Calculated properties

## delafossite NdCuO2, compare: mixture
RPBE results
remark: 4f levels left out
GGA-RPBE atomic volume: 18.07 Å³ per atom
ΔE_f (RPBE): -2.127 eV per atom
observed: volume 16.99 Å³/atom (diffraction)

## TiNb7B8S8 in P3m1
r²SCAN results
E_form: -0.97 eV per atom

## CoGaGe in P4/nmm
r²SCAN results
remark: the magnetic order is undecided
net spin moment: 0.00 Bohr magnetons per atom

## MgAlF5 in C2/c
r²SCAN results
density ρ: 3.11 g/cm³
decomposition energy (negative if stable): 46 meV per atom
atomisation energy per atom: 5.19 eV per atom

## Pb2Cu2Ge3O9 in P3
HSE06+D3 results
computed band-gap energy: 2.30 eV

## PbThF6 in P-6m2
HSE results
computed band-gap energy: 5.81 eV

## ThCu2 in P6/mmm
GGA-PBE results
density ρ: 10.19 g/cm³
decomposition energy (negative if stable): -57 meV per atom
atomisation energy per atom: 4.66 eV per atom
total DOS at the Fermi energy: 0.71 per eV per atom

## Ga2Al3Ge3Te4 in P-3m1
r2SCAN+rVV10 results
density ρ: 4.69 g/cm³
atomisation energy per atom: 3.58 eV per atom
total DOS at the Fermi energy: 0.08 per eV per atom

## K2Cu9S6 in Amm2
r²SCAN results
cell volume per atom: 17.7 Å³ per atom

## Li2Ce4N4S3 in I4/mmm
r2SCAN+rVV10 results
density ρ: 5.51 g/cm³
decomposition energy (negative if stable): 59 meV per atom
atomisation energy per atom: 5.60 eV per atom

## Si: silicon with 1 F, 1 Sb and 1 Si added, structure 3c828b
PBEsol results
energy change from the start: -0.59 eV

## CdAl2PoTe3 in Cm
HSE06+D3 results
computed band-gap energy: 1.89 eV